r²SCAN gives the (10-10) surface of Y6MoSb2 (space group P-62m) a work function of 2.92 eV.

r²SCAN gives U5Ge3 (space group I4/mcm) (nonmagnetic calculation) a mean atomic volume of 20.8 Å3/atom. When U5Ge3 (P63/mcm) is measured, the volume is 23.05 Å³/atom (diffraction).

r²SCAN predicts that the (11-2) surface of TlBa6Lu2Ta3O18 (space group C2/m) has a specific surface energy of 1.23 J/m².

r²SCAN gives Bi2Rh(0001) (space group P31m) a specific surface energy of 0.19 J/m².